Computed values

ordered Ga₀.₅Al₀.₅As in Pca2₁ was studied in HSE06, where its theoretical bandgap energy equals 2.03 eV.
TiTc₂N₄ in Pnnm was studied in r2SCAN, where its theoretical bandgap energy equals 0.00 eV.
Experiment gives As2O3 (monoclinic, P21/c) a band gap of 4.0 eV. Within r2SCAN, diarsenic trioxide in P1 is found to have a theoretical bandgap energy of 4.42 eV.
PrPaO₄ in I4₁/amd was studied in r2SCAN (remark: 4f levels left out), where its theoretical bandgap energy equals 3.18 eV.
Within r²SCAN+rVV10, Co2Ta4Se13 in C2/m is found to have a theoretical bandgap energy of 0.00 eV.
In experiments on ZrS2 (P-3m1), the band gap is 1.7 eV (1T). Within DD-r²SCANH with spin-orbit coupling, 1T-zirconium(IV) sulfide is found to have a theoretical bandgap energy of 1.86 eV.
Within HSE06, Si₆Se in Pmma is found to have a theoretical bandgap energy of 0.17 eV.
Within HSE06, H₂SiCO in Cmc2₁ is found to have a theoretical bandgap energy of 6.21 eV.
Within HSE06, V4WMo3O22 in Cc is found to have a theoretical bandgap energy of 2.45 eV.
KLi₃Mg₄V₄Si₁₆O₄₈ in P1̄ was studied in HSE06, where its theoretical bandgap energy equals 4.56 eV.
Within PBEsol, CsRh₁₀Al₈Te₂ in P4/mmm is found to have a theoretical bandgap energy of 0.00 eV.
WGeSi in I4mm was studied in r2SCAN, where its theoretical bandgap energy equals 0.00 eV.
HgTa₂S₄ in P2/c was studied in HSE06, where its theoretical bandgap energy equals 0.00 eV.
CdSiSb₂ in I4̄2d was studied in HSE06, where its theoretical bandgap energy equals 0.84 eV.
KTbS₂ in R3̄m was studied in B3LYP (remark: 4f levels left out), where its theoretical bandgap energy equals 3.71 eV.
CsHf₂Ge₂As₂ in I4/mmm was studied in r²SCAN+rVV10, where its theoretical bandgap energy equals 0.00 eV.